CdZnSi<sub>2</sub>As<sub>4</sub> [I-4], under biaxial strain of -1% in the (100) plane by PBE0 (remark: without LO-TO splitting) → top zone-centre optical mode 409 cm⁻¹
intermetallic Ti<sub>4</sub>Cr [I4/m] by DFT-r2SCAN → density of electronic states g(E) within roughly 0.2 eV on either side of the Fermi level 1.290 states/eV per atom
intermetallic IrAgCu<sub>6</sub> [P4/mmm] by DFT-PBEsol → formation enthalpy 0.10 eV per atom
In<sub>2</sub>PSb [C2/m] by DFT-PBEsol → volume 23.8 Å3/atom
strontium calcium tin oxide SrCaSnO<sub>4</sub> [Pmc2<sub>1</sub>] by DFT-HSE06 → calculated bandgap 4.38 eV
half-Heusler HfPdSn [F-43m] by DFT (LDA) → calculated minimum vertical band gap 1.280 eV
2H-AlP, at 1 GPa by PBEsol on HSE06 bands+SOC → μ<sub>n</sub> (directional avg., T = 300 K) 330.0 cm²/(V s), ab-plane electron mobility μ<sub>e</sub> at T = 300 K 428.4 cm²/(V s), c-axis electron mobility at 300 K 133.0 cm²/(V s), isotropically averaged hole mobility (T = 300 K) 109.3 cm²/(V s), hole mobility perpendicular to the c axis at 300 K 121.6 cm²/(V s), μ<sub>h</sub> along c at 300 K 84.59 cm²/(V s) [lab value: AlP (F-43m) at ambient pressure: electron mobility = 80 cm²/(V s) (295 K, Hall mobility); AlP (phase not stated) at ambient pressure: electron mobility = 80 cm²/(V s) (300 K, Hall mobility, relatively pure samples), electron mobility = 80 cm²/(V s) (300 K, maximum (intrinsic or purest) value)]
strontium yttrium scandium telluride SrYScTe<sub>4</sub> [P2/m], (001) biaxial strain, ε<sub>∥</sub> = +2.4%, ε<sub>⊥</sub> = 0 by DD-RSH-CAM → calculated bandgap 1.69 eV
intermetallic Mg<sub>2</sub>Y<sub>3</sub>Sc [P4/mmm], +1.5% [100] uniaxial strain by PET-OMAD-S (machine-learned potential) (remark: without LO-TO splitting) → top zone-centre optical mode 220 cm⁻¹
MnSe [Cmc21] by r²SCANh → magnetization M 0.00 μ_B/atom
NaYSSe [R3m] by DFT-HSE06 (remark: without LO-TO splitting) → top zone-centre optical mode 264 cm⁻¹
KRuF6 [P312] by DFT-HSE06 → crystallographic density D<sub>x</sub> 2.700 g cm⁻³, average nearest-neighbor distance 1.960 angstrom, a-axis length 5.756 angstrom, unit-cell edge length c 5.448 angstrom, average of the 6 shortest interatomic distances from the K site 2.703 angstrom
calcium copper phosphide CaCuP [P6<sub>3</sub>/mmc] by PBEsol+D3 → volume 17.3 Å3/atom
intermetallic MoPt<sub>2</sub> [Immm], -1% [010] uniaxial strain by PET-OMAD-S (machine-learned potential) → lowest q = 0 optical phonon frequency ν<sub>opt</sub> (minus sign if imaginary) 109.5 cm⁻¹
intermetallic MnNi [Pmma], lattice parameters set to MnPt values by DFT-HSE06 → magnetization M 0.03 μ_B/atom
Ge<sub>3</sub>SiO<sub>8</sub> [Cmmm] by DFT-PBEsol → volume 9.0 Å3/atom
zinc blende CdTe [F-43m], +3% [110] uniaxial strain by PBEsol+D3(BJ) → volume 33.3 Å3/atom [lab value: unstrained CdTe (F-43m): volume = 34.01 Å³/atom (diffraction)]
Nb2PtAl3 [Cmmm], -1% biaxial strain in the (001) plane by DFT-PBEsol → density of electronic states g(E) within roughly 0.2 eV on either side of the Fermi level 0.299 states/eV per atom, strain energy E<sub>s</sub> 2.783 meV atom⁻¹, mean in-plane stress σ<sub>∥</sub> (positive = tensile) -2.995 GPa
Li3YP2 [P-3m1] by CAM-B3LYP → calculated minimum vertical band gap 4.509 eV
cadmium chromium fluoride CdCrF<sub>6</sub> [R-3] by PET-OMat-S (machine-learned potential) (remark: without LO-TO splitting) → top zone-centre optical mode 617 cm⁻¹
intermetallic IrIn<sub>2</sub> [Fm-3m] by DFT (LDA) → formation enthalpy -0.18 eV per atom
intermetallic IrPt<sub>2</sub> [P-3m1] by DFT-HSE06 → density of electronic states g(E) within roughly 0.2 eV on either side of the Fermi level 1.075 states/eV per atom, average Fermi velocity 4.874 10⁵ m/s
Mg4CdSe5 [R3m] by DFT-PBEsol (remark: without LO-TO splitting) → top zone-centre optical mode 321 cm⁻¹
intermetallic Ti<sub>5</sub>W<sub>3</sub> [Cmmm] by DFT-PBEsol → θ<sub>D</sub>^el 274.1 K